First-principles data

ZnSc<sub>2</sub>S<sub>4</sub> thiospinel was studied in HSE06+D3, where its volume per atom equals 20.0 Å3/atom.
Within revPBE, 1T-titanium ditelluride (space group No. 164) (remark: it relaxed far from the starting structure) is found to have a volume per atom of 41.7 Å3/atom. When TiTe2 (P-3m1) is measured, the volume is 26.76 Å³/atom (diffraction).
B1 titanium monocarbide was studied in vdW-DF2, where its bulk elastic modulus equals 223 GPa. When it is measured, the bulk modulus is 242 GPa (rock-salt).
rock salt europium(II) telluride was studied in HSE06+D3, where its elastic stiffness c33 equals 110 GPa, its elastic stiffness c44 equals 16.1 GPa and its elastic stiffness c66 equals 16.1 GPa. In the lab, EuTe (Fm-3m) shows a C44 of 16.3 GPa (single crystal, 77.6 K, ultrasonic velocities).
Ru₂CeSi₂ (space group I4/mmm, no. 139) was studied in BLYP, where its bulk elastic modulus equals 104 GPa.
indium(I) iodide (space group No. 63) was studied in vdW-DF-cx, where its volume per atom equals 35.2 Å3/atom. When it is measured, the volume is 37.35 Å³/atom (diffraction).
Within optB88-vdW, tetragonal potassium hydrogen fluoride (remark: without LO-TO splitting) is found to have a highest Γ-point phonon frequency of 1422 1/cm. Measurements on it find a highest zone-centre phonon of 1450 cm⁻¹ (infrared absorption between 90 and 293 K).
orthorhombic YFeO3 (space group Pnma) was studied in PBE0, where its calculated bandgap energy equals 4.41 eV. When it is measured, the band gap is 2.6 eV (n-type).
Within PBEsol, rubidium tetrachlorocuprate (space group No. 64) is found to have an effective isotropic shear modulus μ of 8.44 GPa, a Young's modulus of a randomly oriented polycrystal of 21.4 GPa, an isotropic Poisson ratio ν of 0.269, an elastic stiffness c11 of 40.7 GPa, an elastic stiffness c12 of 11.3 GPa and an elastic stiffness c13 of 11.3 GPa.
Ag<sub>2</sub>Nb(S<sub>2</sub>)(P<sub>2</sub>S<sub>6</sub>) (space group No. 62) was studied in r2SCAN+D4, where its a equals 12.241 Å, its b equals 26.517 Å and its c equals 6.759 Å. When it is measured, a = 12.219, b = 26.372, c = 6.752 Å (diffraction, on the paper's own axes).
Within PBE, MnI2 (space group P-3m1) is found to have a Mn spin moment of 4.42 μB. Experiment gives it an ordered moment of 4.6 μB (CdI2 type, for Mn, helimagnetic phase).
Within r2SCANh, CuV2S4 (space group Fd-3m) is found to have a calculated bandgap energy of 0.00 eV. In the lab, it shows a band gap of 0 eV (spinel, a metal, no gap).
Within PBE0, HfAg (space group No. 129) is found to have an a of 3.441 Å and a c of 6.626 Å.
PbTaSe<sub>2</sub> (space group No. 187) was studied in r2SCAN+D3, where its magnetization M equals 0.00 μ_B/atom.
Within PBE, FeB-type MnB (space group Pnma) is found to have a volume per atom of 8.3 Å3/atom. In experiments on it, the volume is 8.58 Å³/atom (diffraction).
monoclinic double perovskite Sr<sub>2</sub>YbNbO<sub>6</sub> was studied in B3LYP, where its calculated smallest valence-to-conduction band separation at the same k-point equals 4.59 eV.
Within r2SCAN+D4, Sm2Mn3Sb4S12 (space group C2/m) is found to have a volume per atom of 21.7 Å3/atom. When it is measured, the volume is 22.05 Å³/atom (293 K, diffraction).
magnesium chromite (space group No. 227) was studied in vdW-DF-cx, where its volume per atom equals 10.3 Å3/atom. Experimentally, it has a volume of 10.33 Å³/atom (diffraction).
Within SCAN, sodium hexatitanate (space group No. 12) is found to have a ΔE<sub>f</sub> of -3.20 eV atom⁻¹. When it is measured, the formation enthalpy is -6320 kJ/mol (powder, 298.15 K, hydrofluoric acid solution calorimetry).
KNbO3 (space group Pm-3m) was studied in revPBE, where its a equals 4.050 Å. As measured, it has a = 4.02 Å (E2_1 (perovskite type), listed as cubic, diffraction).
Within rVV10, α-dysprosium(III) sulfide is found to have an a of 7.360 Å, a b of 3.908 Å and a c of 15.287 Å. In the lab, it shows a = 10.609, b = 3.864, c = 10.429 Å (diffraction, on the paper's own axes).
D019 YAl3 (space group P63/mmc) was studied in revTPSS, where its volume per atom equals 19.3 Å3/atom.
CuSe<sub>3</sub>Br (space group No. 53) was studied in rev-vdW-DF2, where its effective isotropic shear modulus μ equals 12.7 GPa, its Young's modulus of a randomly oriented polycrystal equals 32.2 GPa, its isotropic Poisson ratio ν equals 0.265, its elastic stiffness c11 equals 73.7 GPa, its elastic stiffness c12 equals 11.8 GPa and its elastic stiffness c13 equals 22.6 GPa.
szomolnokite (FeSO<sub>4</sub>·H<sub>2</sub>O) was studied in r2SCAN+D3 (remark: D3 may have made this false), where its volume per atom equals 9.9 Å3/atom. In experiments on it, the volume is 10.10 Å³/atom (113 K, diffraction).